Calculated properties

1. Li7Pb2 in P-3m1, no. 164: DFT (r2SCAN) volume 18.5 Å³/atom; vs experimental value: volume = 18.66 Å³/atom (diffraction)
2. ScCo2P2 in P4/nmm: DFT (r2SCAN) volume 12.8 Å³/atom
3. CaY2 in Cmcm, no. 63: DFT (r2SCAN) volume 36.0 Å³/atom
4. PdSn4As2 in C2/m, no. 12: r2SCAN+rVV10 volume 25.1 Å³/atom
5. MnGaCr2Te6 in R3: r2SCAN+rVV10 volume 26.0 Å³/atom
6. Ti3Rh in Immm, no. 71: DFT (r2SCAN) volume 15.6 Å³/atom
7. C6H9N3S3 in P63/m: r2SCAN+rVV10 volume 10.5 Å³/atom; vs experimental value: volume = 11.34 Å³/atom (293 K, diffraction)
8. Pu2Br3F in C2/m, no. 12: r2SCAN+rVV10 volume 29.2 Å³/atom